With hybrid DFT (HSE06), we obtain for RuMnLi₂O₆ [C2] a maximum absolute local magnetic moment on Mn (atomic-sphere integration) of 2.58 μ_B, a maximum absolute local magnetic moment on Ru (atomic-sphere integration) of 1.00 μ_B and a maximum absolute local magnetic moment on O (atomic-sphere integration) of 0.14 μ_B. With hybrid DFT (HSE06), we obtain for CaPaP₂O₈ [P-1] a maximum absolute local magnetic moment on Pa (atomic-sphere integration) of 0.84 μ_B. Calculations on SrLaMnFeO6 [Cm] with hybrid DFT (HSE06) yield a maximum absolute local magnetic moment on Fe (atomic-sphere integration) of 3.96 μ_B and a maximum absolute local magnetic moment on Mn (atomic-sphere integration) of 2.76 μ_B. With hybrid DFT (HSE06), we obtain for MnCoMg₃₀O₃₂ [P4/mmm] a maximum absolute local magnetic moment on Mn (atomic-sphere integration) of 4.18 μ_B and a maximum absolute local magnetic moment on Co (atomic-sphere integration) of 2.59 μ_B. Calculations on Co₂NaF₆ [C2/m] with hybrid DFT (HSE06) yield a maximum absolute local magnetic moment on Co (atomic-sphere integration) of 2.97 μ_B and a maximum absolute local magnetic moment on F (atomic-sphere integration) of 0.14 μ_B. Calculations on lithium iron(III) pyrophosphate [C2] with hybrid DFT (HSE06) yield a maximum absolute local magnetic moment on Fe (atomic-sphere integration) of 4.08 μ_B. In the lab, LiFeP2O7 (P21) shows an ordered moment of 4.6 μB (for Fe, at 1.5 K). Calculations on KVS₂O₈ [C2/m] with hybrid DFT (HSE06) yield a maximum absolute local magnetic moment on V (atomic-sphere integration) of 1.57 μ_B. Calculations on Fe2Ti3Sn(PO4)6 [P1] with hybrid DFT (HSE06) yield a maximum absolute local magnetic moment on Fe (atomic-sphere integration) of 3.53 μ_B and a maximum absolute local magnetic moment on Ti (atomic-sphere integration) of 0.68 μ_B. Calculations on Ni3VSeS3 [R3m] with hybrid DFT (HSE06) yield a maximum absolute local magnetic moment on Ni (atomic-sphere integration) of 0.96 μ_B and a maximum absolute local magnetic moment on V (atomic-sphere integration) of 0.26 μ_B. With hybrid DFT (HSE06), we obtain for CrPbK₂Cl₆ [P-1] a maximum absolute local magnetic moment on Cr (atomic-sphere integration) of 3.44 μ_B. Calculations on Cr₂P₃O₁₁ [C2/c] with hybrid DFT (HSE06) yield a maximum absolute local magnetic moment on Cr (atomic-sphere integration) of 2.15 μ_B. With hybrid DFT (HSE06), we obtain for MnCoNiLi₃O₆ [C2] a maximum absolute local magnetic moment on Mn (atomic-sphere integration) of 2.68 μ_B and a maximum absolute local magnetic moment on Ni (atomic-sphere integration) of 1.68 μ_B.